When Te in P3121 is calculated with HSE03, the atomic volume is 36 A^3/atom. Measurements on Te (P3121) find a volume of 33.99 Å³/atom (diffraction).